First-principles data

| Formula | Space group | System | experiment | Functional | Remark | Result |
|---|---|---|---|---|---|---|
| Mo2S3Se | P3m1 | -3% [0001] uniaxial strain, lateral dimensions fixed | - | PBE+D3(BJ) | - | mean distance to the nearest neighbour 2.417 Å; shortest distance from Mo to its first shell of neighbours 2.392 Å; longest distance from Mo to its first shell of neighbours 2.514 Å |
| Ga3Al4As7 | R3m | R3m-ordered, unlike-pair fraction 29% | - | PET-OMAD-S+D3(BJ) (machine-learned potential) | without LO-TO splitting | highest zone-center phonon frequency 383 cm-1 |
| RuPt2NiGe4 | Pm | - | - | DFT (PBEsol) | - | density of states within about 0.2 eV of the Fermi level 0.380 states/eV per atom |
| Pb4S2SeTe | Pm | - | - | r²SCAN+rVV10 | - | volume 30 Å³/atom |
| SnZrO3 | R3m | +1% biaxial strain in the (0001) plane | - | PET-MAD-S 1.6+D3(BJ) (machine-learned potential) | - | volume 15 Å³/atom |
| MnP-type FeP | Pnma | +4.5% shear strain between [100] and [001] | - | DFT (PBEsol) | - | mean distance to the nearest neighbour 2.198 Å; shortest distance from P to its first shell of neighbours 2.166 Å; longest distance from P to its first shell of neighbours 2.594 Å |
| MgHgF4 | Cmmm | (100)-plane biaxial strain: +0.8% | - | WC | - | calculated smallest direct gap 2.260 eV |
| Cd3ZnSe4 | Cm | - | - | DFT (PBEsol) | - | mean electron effective mass 0.06 m_e |
| tetragonal perovskite SRO | I4/mcm | - | SrRuO3 (Pnma): ordered moment = 1.4 μB (for Ru, neutron powder diffraction) | rVV10 | - | density of states within about 0.2 eV of the Fermi level 0.389 states/eV per atom; spin polarisation near the Fermi level -36.98 %; largest spin moment on one atom 1.332 μB |
| zinc-blende GaAs | F-43m | -0.75% biaxial strain in the (001) plane | unstrained GaAs (F-43m): volume = 22.59 Å³/atom (diffraction) | PET-OMat-S (machine-learned potential) | - | volume 24 Å³/atom |
| Li2PtC2 | P-3m1 | uniaxial strain ε = -0.5% along [11-20] | - | r2SCAN meta-GGA | - | volume 13 Å³/atom |
| L10 NiPt | P4/mmm | AFM, alternating (110) planes | - | DFT-LDA | doubtful: it includes the strain energy of another functional's geometry | energy relative to the ferromagnetic start -10.31 meV per Ni atom |
| PbSrHf2O6 | Amm2 | - | - | MACE-MPA-0 (machine-learned potential) | - | formation energy -3.1 eV/atom |
| Sb2GaN3 | Cm | fixed In2GaN3 cell | - | DFT (PBEsol) | - | density of states within about 0.4 eV of the Fermi level 0.229 states/eV per atom |
| Sr2Ag5Zn5 | P6mm | (0001) plane strained biaxially by +1.5%, remaining dimensions unchanged | - | PW91 | doubtful | density of states within about 0.4 eV of the Fermi level 0.471 states/eV per atom |
| manganese selenide | R-3m | (0001)-plane biaxial strain: +2% | - | MACE-MPA-0 (machine-learned potential) | - | energy relative to the unstrained cell 4.850 meV/atom; mean in-plane stress, positive in tension 1.929 GPa |
| ZnGeSe2 | R-3m | - | - | PET-MAD-S 1.6 (machine-learned potential) | - | formation energy -0.3 eV/atom |
| Sb3Ga2PAs4 | R3m | - | - | DFT (PBEsol) | doubtful: the cells may differ in a second way, such as a distortion that only some of them made, so their differences needn't come from the stated change | density 5.862 g/cm³; mean distance to the nearest neighbour 2.592 Å; lattice constant a 4.020 Å; lattice constant c 50.73 Å; mean distance from the Sb site to its 4 nearest neighbours 2.803 Å |
| Pd2GeSi | Pmc2_1 | - | - | DFT (PBEsol) | - | density of states within about 0.2 eV of the Fermi level 0.276 states/eV per atom |
| W4S7Se | P3m1 | - | - | GFN1-xTB (tight binding) | - | volume 17 Å³/atom |
| Ba2OI2 | Cmmm | uniaxial strain ε = +1% along [010] | - | WC | - | energy relative to the unstrained cell 0.269 meV/atom; uniaxial stress, positive in tension 0.277 GPa |
| W2Mo | Fmmm | uniaxial strain ε = +0.75% along [010] | - | SCAN | - | calculated band gap 0.0 eV |
| CoAu2In3 | P3m1 | - | - | PET-OMat-S (machine-learned potential) | doubtful: it relaxed to a cell whose proportions differ from the given one's by over 8% | volume 21 Å³/atom |
| In2PAs | R3m | - | - | MACE-MPA-0 (machine-learned potential) | without LO-TO splitting | highest zone-center phonon frequency 290 cm-1 |